Computed values

In the lab, unstrained RbAlO2 (Fd-3m) shows a volume of 15.47 Å³/atom (diffraction). PBEsol gives RbAlO2 (No. 227) (under biaxial strain of -0.8% in the (111) plane) a volume of 16.3 Å³ per atom.
PBEsol gives FeNiTe2 (No. 164) (under biaxial strain of -4.5% in the (10-10) plane) a lattice constant c of 4.978 Å, a density of 9.442 g/cm³, a mean distance to the nearest neighbour of 2.506 Å, a shortest distance from Ni to its first shell of neighbours of 2.489 Å, a longest distance from Ni to its first shell of neighbours of 2.653 Å and a strain normal to the (10-10) plane of 4.309 %.
PBE+D3(BJ) predicts that CuAlF4 (Cmmm) (at 1 GPa) has a theoretical band gap of 0.58 eV.
PBE+D3(BJ) predicts that WVS2Se2 (No. 156) (under biaxial strain of +1% in the (0001) plane) has a net moment of 0.13 μB per atom.
PBEsol gives PtAg4 (No. 71) a density of states within about 0.2 eV of the Fermi level of 0.330 states/eV per atom.
PBE predicts that MgCd2S3 (P63mc) has a shear modulus (Hill average) of 17.73 GPa, a Young's modulus (Hill average) of 47.96 GPa, an elastic constant C11 of 79.47 GPa, an elastic constant C12 of 44.97 GPa and an elastic constant C13 of 38.20 GPa.
Experimentally, unstrained SiO2 (P42/mnm) has an optical gap of 8.75 eV (single crystal, 290 K, optical absorption threshold). HSE06+D3(BJ) gives α-quartz SiO2 (under biaxial strain of +0.75% in the (0001) plane) a theoretical smallest direct gap of 7.697 eV.
SevenNet-0 (machine-learned potential) predicts that ordered HgS0.5Se0.5 (No. 123) has a shear modulus (Hill average) of 7.44 GPa, a Young's modulus (Hill average) of 21.33 GPa, a Poisson's ratio (Hill average) of 0.434, a longitudinal speed of sound in a polycrystal of 2.646 km/s, a transverse speed of sound in a polycrystal of 0.903 km/s and an elastic Debye temperature of 107.0 K.
r2SCAN predicts that Hf3Nb2N5 (No. 166) has a volume of 11.2 Å³ per atom.
PET-MAD-S 1.6 (machine-learned potential) gives PbSi5Ge6 (No. 156) (remark: without LO-TO splitting) a top optical phonon of 401 cm⁻¹.
PBE+U gives sigma-Ni2P2O7 an energy of formation of -2.24 eV per atom.
PBE predicts that ordered NiGe0.5Si0.5 (No. 11) has an energy of formation of -0.36 eV per atom.